{"compound": "RbSi₃BO₈", "space_group": "C2", "method": "r²SCAN", "formation energy [eV atom⁻¹]": -2.88}
{"compound": "Sc₄CoRhCu₂", "space_group": "R-3m", "method": "r²SCAN", "formation energy [eV atom⁻¹]": -0.46}
{"compound": "BaSnO₃", "space_group": "Pnma", "method": "r²SCAN", "formation energy [eV atom⁻¹]": -2.29}
{"compound": "AuS₃Br", "space_group": "P1", "method": "r2SCAN+rVV10", "formation energy [eV atom⁻¹]": 0.01}
{"compound": "ZnIn2F4", "space_group": "I4/mmm", "method": "r²SCAN", "formation energy [eV atom⁻¹]": -2.07}
{"compound": "Cu₂VO₄(OH)", "space_group": "P2₁2₁2₁", "method": "r²SCAN", "formation energy [eV atom⁻¹]": -1.50}
{"compound": "Th₂Fe₁₇", "space_group": "R-3m", "method": "r²SCAN", "formation energy [eV atom⁻¹]": 0.01}
{"compound": "Cs₂MnP₂Se₆", "space_group": "P2₁/c", "method": "r2SCAN+rVV10", "formation energy [eV atom⁻¹]": -0.82}
{"compound": "Na₂CeNpTe₄", "space_group": "P2/m", "method": "r2SCAN+rVV10", "formation energy [eV atom⁻¹]": -1.46}
{"compound": "CsRb₂BO₃", "space_group": "Pmmn", "method": "r²SCAN", "formation energy [eV atom⁻¹]": -2.03}
{"compound": "C₂₆H₆F₄N₄S₄", "space_group": "P-1", "method": "r2SCAN+rVV10", "formation energy [eV atom⁻¹]": 0.04}
{"compound": "Co2Rh2Pt", "space_group": "C2/m", "method": "r²SCAN", "formation energy [eV atom⁻¹]": -0.02}
{"compound": "MgFeAl₉", "space_group": "P6₃/mmc", "method": "r²SCAN", "formation energy [eV atom⁻¹]": 0.00}
{"compound": "La2NF2", "space_group": "P-3m1", "method": "r2SCAN+rVV10", "formation energy [eV atom⁻¹]": -3.06}
{"compound": "Sr₅AuZn₄", "space_group": "P4/mmm", "method": "r²SCAN", "formation energy [eV atom⁻¹]": -0.28}
{"compound": "6H-PbI2", "space_group": "P3m1", "lab value": "PbI2 (P-3m1): formation enthalpy = -175.48 kJ/mol, or -0.60624 eV/atom (298 K)", "method": "r2SCAN+rVV10", "formation energy [eV atom⁻¹]": -0.73}
{"compound": "C₃₂H₃₀N₁₀O₄S₂", "space_group": "P-1", "method": "r2SCAN+rVV10", "formation energy [eV atom⁻¹]": -0.10}
{"compound": "Y2IrGa", "space_group": "P4/mmm", "method": "r²SCAN", "formation energy [eV atom⁻¹]": -0.75}
{"compound": "CoRhPt2", "space_group": "P4/mmm", "method": "r²SCAN", "formation energy [eV atom⁻¹]": -0.10}
{"compound": "Mg₈PbBi₆", "space_group": "R-3", "method": "r2SCAN+rVV10", "formation energy [eV atom⁻¹]": -0.28}
{"compound": "Ba₂N₂Te", "space_group": "C2/c", "method": "r2SCAN+rVV10", "formation energy [eV atom⁻¹]": -1.22}
{"compound": "PtAs2", "space_group": "Pa-3", "lab value": "formation enthalpy = -175.7 kJ/mol (powder, 298 K, torsion effusion decomposition pressures)", "method": "r²SCAN", "formation energy [eV atom⁻¹]": -0.59}
{"compound": "C₇H₅BrN₂", "space_group": "P2₁/c", "method": "r2SCAN+rVV10", "formation energy [eV atom⁻¹]": 0.02}
{"compound": "Zr₃RhGa₃Ge₂", "space_group": "P-62m", "method": "r²SCAN", "formation energy [eV atom⁻¹]": -0.68}